Sn6Mn6Hf (P6/mmm); DFT-PBE; formation energy -0.05 eV per atom
MoZrN2 (P-3m1), -1% uniaxial strain along [1-100]; DFT (LDA); density of states within about 0.2 eV of the Fermi level 0.310 states/eV per atom; mean Fermi velocity 3.647 10⁵ m/s; energy relative to the unstrained cell 1.312 meV/atom; uniaxial stress, positive in tension -3.932 GPa
InS (indium monosulfide), 2D form, on the lattice of InSe; PW91; ionization energy 6.18 eV
Mo2SSe2Te (Pm), -1% uniaxial strain along [010]; r²SCAN+D3(BJ); lattice constant a 5.759 Å; lattice constant b 3.291 Å; lattice constant c 13.21 Å; density 6.758 g/cm³; mean distance to the nearest neighbour 2.517 Å; shortest distance from S to its first shell of neighbours 2.416 Å
PdCa4O6 (R-3c); DFT-r2SCAN; lattice constant a 9.299 Å; lattice constant c 11.22 Å; density 4.300 g/cm³; mean distance to the nearest neighbour 2.162 Å; shortest distance from Pd to its first shell of neighbours 2.023 Å; longest distance from Pd to its first shell of neighbours 2.023 Å
MnAuSb (I-4m2); LDA (VWN); density of states within about 0.4 eV of the Fermi level 0.343 states/eV per atom; largest spin moment on one atom 4.051 μB; vs lab value: MnAuSb (F-43m): ordered moment 4.2 μB (for Mn)
MoHfC2 (P4/mmm); DFT-PBEsol; formation energy -0.46 eV per atom
Ga2InP3 (P63mc); PET-OMat-S (machine-learned potential); shear modulus (Hill average) 39.55 GPa; Young's modulus (Hill average) 99.19 GPa; elastic constant C11 120.2 GPa; elastic constant C12 43.74 GPa; elastic constant C13 31.70 GPa; elastic constant C33 151.0 GPa
FePd (R-3m), -3% biaxial strain in the (0001) plane; MACE-MPA-0 (machine-learned potential); volume 13.5 Å³ per atom
NbAs (I41md), +2.4% biaxial strain in the (001) plane; DFT-PBE (remark: without LO-TO splitting); highest zone-center phonon 244 cm⁻¹; vs lab value: unstrained NbAs (non-centrosymmetric body-centred tetragonal (NbAs type), I41md): highest zone-centre phonon 268.2 cm⁻¹ (single crystal, 300 K, polarized micro-Raman)
Cr3MoO8 (P2/m), -0.8% uniaxial strain along [001]; DFT-PBE; magnetic moment 0.59 μB per atom
GaSc5InN7 (Cm); DFT-PBEsol; density 5.389 g/cm³; mean distance to the nearest neighbour 2.199 Å; lattice constant a 10.41 Å; lattice constant b 3.172 Å; lattice constant c 9.518 Å; β of the conventional cell 95.76 °
Nb2CaSrO6 (P4/mmm); DFT-PBEsol; formation energy -2.87 eV per atom
FeTa3S6 (P6322), -1.5% uniaxial strain along [0001], other dimensions held; DFT-r2SCAN; density of states within about 0.4 eV of the Fermi level 0.227 states/eV per atom; spin polarisation near the Fermi level 17.08 %; largest spin moment on one atom 0.783 μB
tetragonal strontium titanium oxide (I4/mcm); DFT-PBE; lowest optical phonon at the zone centre (negative if imaginary) -132.1 cm⁻¹; mean electronic relative permittivity 6.347; long-wavelength refractive index (mean over directions) 2.519; vs lab value: SrTiO3 (Pm-3m): electronic permittivity 6.1 (refractive index squared), refractive index 2.409 (single crystal, at 589 nm)
Al8Cu2RhTi (P422); DFT-PBE; density of states within about 0.4 eV of the Fermi level 0.479 states/eV per atom
ordered Si0.5Sn0.5 (Pmma), -3% uniaxial strain along [010], other dimensions held; DFT-PBE; energy relative to the unstrained cell 9.457 meV/atom; uniaxial stress, positive in tension -3.568 GPa
AuCoNbY (Amm2), -0.75% uniaxial strain along [001]; DFT-r2SCAN; calculated band gap 0.00 eV
AlLu2As3 (P-6m2); PET-MAD-S 1.6 (machine-learned potential); formation energy -1.03 eV per atom
Chevrel-phase PbMo6S8; DFT-PBEsol; volume 18.2 Å³ per atom; vs lab value: volume 18.63 Å³/atom (diffraction)
Sn4O5 (I4/m); DFT-PBE; density of states within about 0.2 eV of the Fermi level 0.424 states/eV per atom
NbTaLiKO6 (R3); DFT (LDA) (remark: doubtful: it includes the strain energy of another functional's geometry); formation energy -3.01 eV per atom
Si2SeCTe5 (P3m1), at 2 GPa; DFT (LDA) (remark: doubtful); density of states within about 0.2 eV of the Fermi level 0.164 states/eV per atom
PbHfSr2O6 (P4/mmm); DFT-PBEsol; electron effective mass 0.20 electron masses